Simulation summary

Zn2SeS (P-4m2) by r2SCAN+rVV10 -> mean atomic volume 21 Å³ per atom
CsCu3I4 (P2) by r2SCAN+rVV10 -> mean atomic volume 35 Å³ per atom
Tl3GaCl6 (P21/c) by DFT (PBE) -> mean atomic volume 31 Å³ per atom
RbScTiO4 (P-1) by r2SCAN+rVV10 -> mean atomic volume 14 Å³ per atom
ordered Cs1.75Na1.25Se (F-43m) by DFT (PBE) -> mean atomic volume 63 Å³ per atom
RbCuBr3 (Pbcn) by r2SCAN+rVV10 -> mean atomic volume 29 Å³ per atom
Rb2MnCl4 (I4/mmm) by r2SCAN+rVV10 -> mean atomic volume 29 Å³ per atom [experimental value: volume = 29.40 Å³/atom (diffraction)]
CrO2 (Pa-3) by r2SCAN meta-GGA -> mean atomic volume 9 Å³ per atom [experimental value: CrO2 (P42/mnm): volume = 9.50 Å³/atom (diffraction)]
Li4CuFe3O8 (R-3m) by r2SCAN+U -> mean atomic volume 9 Å³ per atom
Rb2CuSb (Cmme) by HSEsol -> mean atomic volume 36 Å³ per atom
Pd3Bi (I4/mmm) by r2SCAN meta-GGA -> mean atomic volume 17 Å³ per atom
MgNiGa2 (Cmcm) by r2SCAN meta-GGA -> mean atomic volume 15 Å³ per atom
NbCl4 (Immm) by DFT (PBE) -> mean atomic volume 32 Å³ per atom [experimental value: NbCl4 (C2/m): volume = 24.57 Å³/atom (diffraction)]
Zr8N5 (Pm) by r2SCAN meta-GGA -> mean atomic volume 15 Å³ per atom
V2O5 (C2/m) by r2SCAN+rVV10 -> mean atomic volume 12 Å³ per atom [experimental value: V2O5 (Pmmn): volume = 12.91 Å³/atom (diffraction)]
DyCuAs2 (P4/nmm) by DFT (PBE) -> mean atomic volume 19 Å³ per atom [experimental value: volume = 18.57 Å³/atom (295 K, diffraction)]